DFT results

formula; space group; system; method; remark; result; experimental value
Au₂Ca₂AsSb; #156; -; LDA; -; N(E) within ~0.2 eV of E_F 0.127 states/eV per atom; -
Al₄InN₂Sb₃; #160; -; vdW-DF-cx; doubtful: it includes the strain energy of another functional's geometry; formation enthalpy -0.08 eV/atom; -
C₃₄H₁₆; #14; -2.25% biaxial strain in (001), no Poisson relaxation; vdW-DF-cx; -; m_h* (harmonic average over directions) 2.827 m₀; -
Pd3Ni4; Imm2; no spin; r2SCAN-L; doubtful: it includes the strain energy of another functional's geometry; relative energy E_rel (FM-initialized state taken as zero) 102.7 meV per Ni atom; -
CrRaS₂; #129; ε_biax = +4.5% in the (001) plane; HISS; -; highest spin magnetic moment among all atomic sites 3.496 Bohr magnetons; -
TaNO; #12; [100], [010] shear strain component = +0.75%; r2SCAN; -; "average nearest-neighbour interatomic distance 1.947 Å; distance from oxygen to the closest atom in its first coordination shell 1.915 Å; longest O–neighbour distance in the first coordination sphere 1.979 Å"; -
CsAuO; I4/mmm; -; CAM-B3LYP; -; volume per atom 28.2 Å3/atom; volume = 26.54 Å³/atom (diffraction)
Cd₃Hg₂Se₄Te; #44; -; MACE-MPA-0 (machine-learned potential); -; volume per atom 31.8 Å3/atom; -
HfZr2S2Te4; Cm; -1.2% biaxial strain in the (001) plane; HSE06+D3(BJ); -; computed band gap 0.00 eV; -
BiInHf₆; #200; -; AM05; -; computed band gap 0.00 eV; -
CrCo2Ni9; P4/mmm; -; PBEsol; -; volume per atom 10.5 Å3/atom; -
Cu₂BaO₂; #141; ε_biax = +1.5% in the (110) plane; LDA; -; "strain energy 2.740 meV atom⁻¹; average in-plane normal stress (+ tensile, − compressive) 1.866 GPa"; -
SnGd₄PTe₂; #74; C2/m ordering, 46% unlike pairs; HSE06; doubtful: it includes the strain energy of another functional's geometry; energy measured from that of the P2/m ordering with an unlike-pair fraction of 46% 0.319 meV atom⁻¹; -
Co₃HfB₂; #191; -; r2SCAN; -; volume per atom 10.0 Å3/atom; volume = 10.27 Å³/atom (diffraction)
FeRb₂Se₂; #72; -; r2SCAN; -; formation enthalpy -1.05 eV/atom; -
Zn₂BaCs₂Se₄; #12; -; SevenNet-0+D3(BJ) (machine-learned potential); -; "Hill-averaged shear modulus G_H 10.80 GPa; VRH-averaged elastic modulus E 27.44 GPa; ν_VRH 0.271; polycrystalline longitudinal sound velocity 2.662 km s⁻¹; transverse acoustic velocity v_T in polycrystalline form 1.493 km s⁻¹; Debye temperature Θ_D from the average sound velocity 155.2 K"; -
Mg3PdGa2Al3; P-62m; -; PBEsol; -; bulk modulus B 72 GPa; -
Bi₂FeNaO₆; #146; -; PET-OMat-S (machine-learned potential); without LO-TO splitting; highest phonon wavenumber at q = 0 (without LO–TO splitting) 550 cm-1; -
In₂YNaI₆; #146; -; HSE06; -; computed band gap 3.51 eV; -
ZnAg₂IrSc₄; #166; under 8 GPa; LDA; -; N(E) within ~0.2 eV of E_F 0.730 states/eV per atom; -
Cd₂GeSiP₄; #82; -; HSE06; -; computed band gap 2.10 eV; -
dimagnesium silicate; #12; -; HSE06; -; computed band gap 6.13 eV; Mg2SiO4 (forsterite, olivine, Pnma): band gap = 8.8 eV (approximate)
Ga₇N₂P₃As₂; #160; -; PET-OMAD-S (machine-learned potential); -; formation enthalpy -0.21 eV/atom; -
MnCa₂O₃; #71; under uniaxial strain of +1.2% in the [010] direction; rigid-ion Morse (force field); -; "strain energy 1.303 meV atom⁻¹; uniaxial stress (tension positive) 2.663 GPa"; -